Simulation summary

Task: estimate the PET-OMAD-S (machine-learned potential) result for a neutral Ge vacancy (site 2 of 3) in Si2CGe (P3m1, No. 156) (supercell size: 36 atoms, reference: pure elements).
Answer: formation energy -1.4 eV

Task: estimate the r2SCAN+D3(BJ) result for Nb at the Ti position in TiMoSe4 (P-6m2, No. 187) (11.1% Nb doping).
Answer: density of states within about 0.4 eV of the Fermi level 0.283 states/eV per atom

Q: What does PBE+D3(BJ) give for Sb at the Mo position (next to 3 S and 3 Te) in Mo2SSe2Te (P3m1, No. 156) (25% Sb doping)?
A: The lattice constant a is 3.316 Å, the lattice constant c is 13.39 Å, the mean distance from the doped site to its 6 nearest neighbours is 2.949 Å and the change in volume per atom is 6.115 %.

Q: What does PBE give for a ScHfCo2(110) slab (Fm-3m, No. 225) (8.9 Å thick film)?
A: The surface energy is 1.7 J/m2.

Q: What does PBEsol give for Au3CuSn4 (C2/m, No. 12)?
A: The lattice constant a is 13.04 Å, the lattice constant b is 4.305 Å, the lattice constant c is 7.389 Å, the density is 10.96 g/cm³, the mean distance to the nearest neighbour is 2.708 Å and the β of the conventional cell is 124.4 °.

Q: What does LDA give for vanadium at the Ti position in Pb2NbTiO6 (P4/mmm, No. 123) (1 out of 4)?
A: The density of states within about 0.4 eV of the Fermi level is 0.236 states/eV per atom, the spin polarisation near the Fermi level is 9.74 %, the net spin moment of the cell is 1.713 μB and the largest spin moment on one atom is 1.198 μB.

Task: estimate the RPBE result for a Sc2AlN3(010) slab (C2/c, No. 15) (13.9 Å thick film).
Answer: theoretical smallest direct gap 0.777 eV

Q: What does PBEsol give for a tetragonal tungsten silicide(110) slab (I4/mmm, No. 139) (4.6 Å thick film)?
A: The mean distance to the nearest neighbour is 2.533 Å, the distance between the film's outermost nuclei is 2.435 Å and the shortest distance between two atoms is 2.533 Å.

Task: estimate the revPBE result for a Ga2PAs(11-20) slab (P3m1, No. 156) (3.9 Å thick film).
Answer: surface energy 0.4 J/m2

Q: What does LDA give for Ge2SiC3 (Cm, No. 8) (remark: doubtful: it includes the strain energy of another functional's geometry)?
A: The formation energy is 0.5 eV/atom.

Q: What does LDA give for AgAuCd2Sb2 (P-4m2, No. 115) (remark: doubtful)?
A: The density of states within about 0.4 eV of the Fermi level is 0.342 states/eV per atom.

Q: What does PBE+D3(BJ) give for Br at the S position (next to 3 Nb) in NbWS4 (P-6m2, No. 187) (1 out of 16)?
A: The density of states within about 0.4 eV of the Fermi level is 0.277 states/eV per atom.

Q: What does PBEsol give for Ga2NP (R3m, No. 160)?
A: The volume is 16 Å³/atom.

Q: What does PBE give for a BiSc2N3(010) slab (Immm, No. 71) (9.6 Å thick film)?
A: The theoretical smallest direct gap is 1.716 eV.

Q: What does LDA give for a neutral In antisite on the Al site (site 2 of 2) in InGaAl2O6 (Cm, No. 8) (cell size N_atoms = 30)?
A: The mean outward shift of the defect site's first shell of neighbours is 0.176 Å and the largest shift of a host atom is 0.317 Å.

Task: estimate the PBE0 result for a neutral native S interstitial in CdZnSSe (P3m1, No. 156) (cell size N_atoms = 36).
Answer: theoretical widest gap near the Fermi level 2.572 eV and theoretical gap between filled and empty levels 2.572 eV
Experimentally, Cd0.5Zn0.5S0.5Se0.5 (wurtzite, P63mc) has a band gap of 2.45 eV (film, 300 K, optical transmission).